Simulation summary

Si2GeSn in P-4m2 / PET-OMAD-S (machine-learned potential) / volume: 24 Å³/atom
Mo3WS3Se5 in No. 156, (0001)-plane biaxial strain: -3.6% / GFN1-xTB (tight binding) (remark: doubtful: it relaxed to a cell whose proportions differ from the given one's by over 8%) / volume: 18 Å³/atom
alpha-iron / r²SCAN / volume: 12 Å³/atom; vs experiment: volume = 11.78 Å³/atom (diffraction)
PbB2SnO6 in No. 148 / MACE-MPA-0 (machine-learned potential) / volume: 13 Å³/atom
CoRuSi4 in No. 123, under an applied pressure of 12 GPa / GGA-PBEsol / volume: 13 Å³/atom
Ba2SbI in No. 123, (001)-plane biaxial strain: +1.6% / PET-OMAD-S (machine-learned potential) / volume: 44 Å³/atom
ZnCdSSe in No. 160 / r2SCAN+SOC / volume: 24 Å³/atom
molybdenum in No. 194 / r²SCAN / volume: 16 Å³/atom; vs experiment: Mo (Im-3m): volume = 15.58 Å³/atom (diffraction)